DFT results

Na2BaMgP2O8 in P-3, -0.75% biaxial strain in the (0001) plane / PBE / a: 5.312 Å / cell parameter along the c axis: 7.108 Å / ρ_calc: 3.800 g/cm³ / average distance from each atom to its closest neighbor: 1.799 Å / minimum first-shell coordination distance d_min of O: 1.539 Å / distance from O to its farthest first-shell neighbor: 1.559 Å; vs experiment: unstrained Na2BaMgP2O8 (P-3): a = 5.304, c = 6.992 Å (diffraction)
Cu3AuGe4 in P2/m, +3% uniaxial strain along [100] / PBEsol / a: 5.188 Å / b: 3.856 Å / cell parameter along the c axis: 6.532 Å / ρ_calc: 8.618 g/cm³ / average distance from each atom to its closest neighbor: 2.498 Å / minimum first-shell coordination distance d_min of Ge: 2.444 Å